First-principles data

Calculations on CaH$_2$ (#225) with MS2 yield a cell volume per atom of 13.3 Å3/atom. In experiments on CaH2 (Pnma), the volume is 12.23 Å³/atom (293 K, diffraction).
With r2SCAN+D3(BJ), we obtain for Cd$_4$MgBeSe$_5$Te (#8) a cell volume per atom of 26.9 Å3/atom.
Calculations on Hf$_2$Pb (#63) with r²SCAN yield a cell volume per atom of 22.4 Å3/atom.
Calculations on BeHgCdSe$_3$ (#44) with r²SCAN yield a cell volume per atom of 24.7 Å3/atom.